Calculated properties

| Compound | Space group | System | Method | Remark | Result | measured |
|---|---|---|---|---|---|---|
| cubic Ga3Pb | Pm-3m | - | WC | - | calculated band gap 0.00 eV | - |
| TiO2 | Fd-3m | - | PBEsol | - | average volume per atom 24.2 A^3/atom | TiO2 (P42/mnm): volume = 10.39 Å³/atom (diffraction) |
| hexagonal Zr2VRe3 | P63/mmc | - | PBE | - | lattice parameter a 5.304 Å; unit cell dimension c 8.509 Å | - |
| hexagonal ordered Hf0.5Zr0.5N | P-6m2 | - | PET-MAD-S 1.6 (machine-learned potential) | - | average volume per atom 11.8 A^3/atom | - |
| monoclinic FeIrPtNi | P2/m | lattice fixed to that of FeCoPtNi | PBE | - | magnetic moment per atom 0.93 μB per atom | - |
| tetragonal ordered Al0.25In0.5Ga0.25As | P-42m | under uniaxial strain of +0.8% in the [001] direction | rSCAN | - | effective mass of electrons 0.05 m_e | - |
| monoclinic Au10CdSn | C2 | (001) in-plane biaxial strain of +1.5% | PBEsol | - | largest Cd–ligand distance in the first coordination shell 2.989 Å; (001) out-of-plane strain -1.792 % | - |
| tetragonal Sr2TiNbSe6 | P4/mmm | - | PBE | doubtful | DOS within ~0.2 eV of EF 0.345 states/eV per atom | - |
| double perovskite BYNO | - | (111) in-plane biaxial strain of +1% | rev-vdW-DF2 | - | strain energy Es 2.497 meV per atom; average in-plane normal stress (+ tensile, − compressive) 2.574 GPa | - |
| orthorhombic ordered Ga0.8Al0.2As | Imm2 | under uniaxial strain of -0.75% in the [100] direction | SevenNet-0 (machine-learned potential) | - | strain energy Es 0.313 meV per atom; uniaxial tensile stress (negative in compression) -0.571 GPa | - |
| AgCo7O8 | R-3m | - | PBE | doubtful | unit cell dimension c 15.84 Å | - |
| rhombohedral ordered Ta0.2Nb0.8N | R-3m | pressure: 12 GPa | r2SCAN+rVV10 | - | calculated band gap 0.00 eV | - |
| trigonal ordered Cd0.5Zn0.5Se | P3m1 | - | PBEsol+D3(BJ) | - | calculated lowest direct band-gap energy E_dir 0.638 eV | Cd0.5Zn0.5Se (alloy, F-43m): band gap = 2.1 eV (experimental value quoted from Adachi's 2009 compilation) |
| rhombohedral PbHgI4 | R-3m | - | PBE+D3(BJ) | - | hole effective mass mh* harmonically averaged over directions 0.787 m_e | - |
| tetragonal ordered In0.5Al0.5Sb | P-4m2 | - | PET-OMat-S (machine-learned potential) | - | average volume per atom 33.2 A^3/atom | - |
| ε-tantalum nitride | P-62m | (10-10) in-plane biaxial strain of -1.5% | PBE | - | DOS within ~0.2 eV of EF 0.096 states/eV per atom; strain energy Es 10.63 meV per atom; average in-plane normal stress (+ tensile, − compressive) -9.851 GPa | - |
| tetragonal CdCrF4 | I4/mcm | [110], [001] shear strain component = +1.5% | PBE | - | magnetic moment per atom 0.67 μB per atom | - |
| hexagonal Zr2Nb3N5 | P-6m2 | - | LDA | - | formation energy -1.65 eV/atom | - |
| chalcopyrite CuInSe2 | I-42d | - | SevenNet-0 (machine-learned potential) | - | average volume per atom 25.4 A^3/atom | volume = 24.30 Å³/atom (293 K, diffraction) |
| orthorhombic Co3RuSi8 | Cmmm | - | BLYP | - | calculated band gap 0.00 eV | - |
| La2Al3Sn | Pmm2 | - | PET-OMat-S (machine-learned potential) | - | lowest zone-center optical phonon frequency (negative if imaginary) 40.08 cm^-1 | - |
| hexagonal Nb3AlC2 | P63/mmc | (0001) in-plane biaxial strain of -1% | optB88-vdW | - | DOS within ~0.4 eV of EF 0.266 states/eV per atom | - |
| orthorhombic tungsten difluoride dioxide | Pmc21 | - | LDA | - | hole effective mass mh* harmonically averaged over directions 1.594 m_e | - |
| rhombohedral Hf2SiO | R-3m | - | PBEsol | - | average volume per atom 15.0 A^3/atom | - |
| orthorhombic VNbSe4 | Cmmm | - | revPBE | doubtful | formation energy -0.64 eV/atom | - |
| γ-indium monoselenide | - | - | PBE+D3(BJ) | - | formation energy -0.48 eV/atom | formation enthalpy = -118 kJ/mol (at 298 K) |
| monoclinic WNbS3Se | Cm | - | PBE+D3(BJ) | - | mean bond length between the Nb site and its 6 nearest neighbours 2.483 Å | - |
| monoclinic ordered Sn0.25Ge0.75S0.5Se0.5 | Pm | - | r²SCAN | - | hole effective mass mh* harmonically averaged over directions 0.568 m_e | - |
| hexagonal K3Mo2O7Cl | P63/mmc | - | PBEsol | - | formation energy -2.10 eV/atom | - |
| trigonal In8WSSe6 | P3m1 | pressure: 0.5 GPa | r2SCAN+rVV10 | - | lattice parameter a 3.955 Å; unit cell dimension c 32.55 Å; theoretical density 6.057 g/cm^3; mean nearest-neighbor separation 2.616 Å; smallest first-neighbour distance of selenium 2.460 Å; largest Se–ligand distance in the first coordination shell 2.633 Å | - |
| rhombohedral In5N2Sb3 | R3m | - | PBEsol | - | calculated band gap 0.00 eV | - |
| orthorhombic ordered Ga0.4Al0.6Sb0.8As0.2 | Imm2 | - | HSE03 | - | calculated lowest direct band-gap energy E_dir 1.061 eV | - |